First-principles data

DFT (PBEsol) gives TiGe2O6 [P-31m] a formation energy per atom of -2.15 eV/atom.

MACE-MPA-0 (machine-learned potential) gives YIr [P63/mmc] a K_0 of 110 GPa.

BEEF-vdW gives Mn1 O4 W1 [#2] (remark: not the ground state) a net spin moment of 0.83 Bohr magnetons per atom.

DFT (PBEsol) gives C1 Ni1 Rh2 Zn1 [#123] a N(E) within ~0.2 eV of E_F of 0.245 states/eV per atom, a Hill-averaged shear modulus G_H of 100.0 GPa, a VRH Young's modulus of 263.5 GPa, a C11 of 453.1 GPa, a C12 of 152.2 GPa and a C13 of 139.8 GPa.

PET-OMat-S (machine-learned potential) gives CaMn2NAs [Cmcm] (remark: not the ground state) a Debye temperature from elastic constants of 461.2 K.

DFT (r2SCAN) gives Cd1 Pd2 V1 [#123] a N(E) within ~0.2 eV of E_F of 0.719 states/eV per atom, an average band velocity magnitude at E_F of 4.074 10⁵ m/s, a direction-averaged Drude plasma frequency of 5.037 eV, a ħω_p,ab of 4.914 eV, a Drude ħω_p (c-axis component) of 5.276 eV and a ρ × λ (directional average) of 9.837 10⁻¹⁶ Ω m².

PET-OMAD-S (machine-learned potential) gives LaYV2O8 [I-4] a K_0 of 130 GPa.

DFT (r2SCAN) predicts that Ge1 Pb1 Si1 Sn1 [#24] has a mass per unit volume of 6.106 g cm⁻³, a mean distance to the closest neighbouring atom of 2.566 Å, a lattice parameter a of 6.163 Å, a b-axis lattice constant of 6.167 Å, a c-axis lattice parameter of 12.21 Å and an average distance from Sn to its 4 nearest neighbors of 2.732 Å.

HSEsol gives TaP2 [P6/mmm] a volume of 14.1 A^3/atom.

TPSSh gives Ag1 Sc1 Te2 [#156] a computed bandgap energy of 1.12 eV.

DFT (PBEsol) predicts that Co2 Cu5 Ni1 [#139] has a N(E) within ~0.4 eV of E_F of 1.193 states/eV per atom, a spin polarization around the Fermi energy of -70.68 %, a Hill-averaged shear modulus G_H of 63.66 GPa, a VRH Young's modulus of 171.5 GPa, a highest Gamma-point phonon wavenumber of the calculated cell of 288.1 cm⁻¹ and a maximum local spin moment of 1.443 μB.

DFT (PBEsol) predicts that Ga1 In1 O4 Zn1 [#160] has a formation energy per atom of -1.72 eV/atom.

DFT (PBEsol) gives ordered In0.5Al0.5S [#46] a harmonic mean of the directional hole effective masses of 0.499 m_0, a Hill-averaged shear modulus G_H of 22.01 GPa, a VRH Young's modulus of 54.70 GPa, a Poisson's ratio ν_H in the Hill approximation of 0.243, a polycrystalline longitudinal elastic wave velocity v_l of 4.178 km/s and a v_t (polycrystal) of 2.435 km/s.

DD-r²SCANH gives Ba2SH2 [P-3m1] (at 1.5 GPa) a computed minimum vertical band gap of 4.258 eV.

DFT (PBEsol) gives Al3 Cu1 Ni1 Pt1 [#156] a volume of 13.0 A^3/atom.

DFT (PBEsol) gives monoclinic WO3 [#14] (+2% [010] uniaxial strain) a b-axis lattice constant of 7.661 Å, a mass per unit volume of 6.984 g cm⁻³ and a mean distance to the closest neighbouring atom of 1.798 Å. In experiments on WO3 (P21/c), b = 7.537 Å (powder X-ray diffraction, on the paper's own axes). In experiments on unstrained WO3 (P21/c), the density is 7.16 g/cm³ (crystalline, approximate).